Calculated properties

| Compound | Space group | Case | Method | Result | measured |
|---|---|---|---|---|---|
| MnZn | #221 | - | DFT-PBEsol | lattice parameter a 2.940 angstrom; density 7.864 g cm⁻³; mean nearest-neighbor separation 2.546 angstrom | a = 3.07 Å (diffraction) |
| ordered CdS$_{0.5}$Se$_{0.5}$ | #115 | [100]–[001] shear strain: +1.2% | DFT-PBEsol | theoretical minimum direct band gap 0.676 eV | - |